SnCa$_{2}$O$_{4}$ in I4/mmm
functional: LAK
V/N: 13.9 Å^3/atom
lab value: SnCa2O4 (Pbam): volume 13.02 Å³/atom (diffraction)

AlSiS3 in P-31m
functional: DD-RSH-CAM
calculated minimum vertical band gap: 3.839 eV

SO$_{3}$ in P2$_{1}$/c, +2% isotropic strain within the (010) plane
functional: r2SCAN+D3(BJ)
lowest zone-center optical phonon frequency (negative if imaginary): 41.80 cm^-1

Ta$_{2}$Mo$_{2}$C$_{3}$ in C2/m
functional: DFT-r2SCAN
E$_{f}$: -0.45 eV per atom

PbSr$_{2}$O$_{4}$ in P2$_{1}$/m, cell parameters taken from Sr$_{2}$GeO$_{4}$
functional: AM05
calculated minimum vertical band gap: 1.666 eV
lab value: unstrained PbSr2O4 (orthorhombic Pbam): band gap 1.75 eV (powder, 300 K, UV-Vis diffuse reflectance)

ZrMgNa$_{2}$Te$_{4}$ in P2/m
functional: DFT-r2SCAN
a: 7.391 Å
b-axis length: 4.231 Å
unit cell dimension c: 7.838 Å
ρ: 4.791 g/cm^3
⟨d$_{NN}$⟩: 2.999 Å
angle between the a and c axes of the conventional cell: 108.2 deg

In$_{3}$BAsSb$_{3}$ in R3m
functional: DFT-HSE06
E$_{f}$: 0.09 eV per atom

Au$_{8}$NiMnSc$_{2}$ in I4/mmm
functional: DFT-PBEsol
V/N: 16.7 Å^3/atom